Calculated properties

[optB86b-vdW] Li2AuGa in F-43m: volume = 15 Å³ per atom [measured: volume = 14.81 Å³/atom (diffraction)]
[r2SCAN meta-GGA] SrIn2I4 in C2/m, (010) in-plane biaxial strain of -2.4%, no out-of-plane cell relaxation: theoretical band gap = 2.4 eV
[DFT (PBEsol)] Pd5Al7 in I4mm (remark: without LO-TO splitting): highest zone-center phonon frequency = 369 cm⁻¹
[PET-OMat-S (machine-learned potential)] Ba4AsCl5 in Immm: bulk modulus = 23 GPa